Simulation summary

With PBE, we obtain for alpha-Sc an isotropic shear modulus of 32.0 GPa, an isotropic Young's modulus of 80.4 GPa, an isotropic Poisson's ratio of 0.254, an elastic constant C11 of 101 GPa, an elastic constant C12 of 37.8 GPa and an elastic constant C13 of 28.1 GPa. Measurements on Sc (P63/mmc) find a shear modulus of 29.1 GPa (α, close-packed hexagonal, 300 K), a Young's modulus of 75.2 GPa (α, hcp, 300 K), a Poisson's ratio of 0.279 (hcp, α, 298 K), a C11 of 98.1 GPa (α, close-packed hexagonal, single crystal, 300 K), a C12 of 45.7 GPa (α, close-packed hexagonal, single crystal, 300 K) and a C13 of 29.4 GPa (single crystal). Calculations on skutterudite RhSb<sub>3</sub> with SCAN yield an isotropic shear modulus of 60.7 GPa, an isotropic Young's modulus of 152 GPa, an isotropic Poisson's ratio of 0.254, an elastic constant C11 of 201 GPa, an elastic constant C12 of 53.6 GPa and an elastic constant C13 of 53.6 GPa. Calculations on ThO<sub>2</sub> (Fm-3m) with r2SCANh yield an isotropic shear modulus of 96.8 GPa, an isotropic Young's modulus of 251 GPa, an isotropic Poisson's ratio of 0.296, an elastic constant C11 of 381 GPa, an elastic constant C12 of 116 GPa and an elastic constant C13 of 116 GPa. As measured, it has a shear modulus of 100.6 GPa (ceramic, pore-free), a Young's modulus of 261 GPa (polycrystal, 298 K, resonance), a Poisson's ratio of 0.28 (fluorite, 298 K), a C11 of 367 GPa (cubic, single crystal, 298 K) and a C12 of 106 GPa (fluorite, single crystal, 300 K, ultrasonic pulse-echo). Calculations on B2 TiCo with HSEsol yield an isotropic shear modulus of 109 GPa, an isotropic Young's modulus of 266 GPa, an isotropic Poisson's ratio of 0.227, an elastic constant C11 of 291 GPa, an elastic constant C12 of 97.9 GPa and an elastic constant C13 of 97.9 GPa. Experimentally, it has a shear modulus of 54 GPa, a Young's modulus of 143 GPa, a C11 of 203 GPa (rectangular parallelepiped resonance) and a C12 of 129 GPa (rectangular parallelepiped resonance).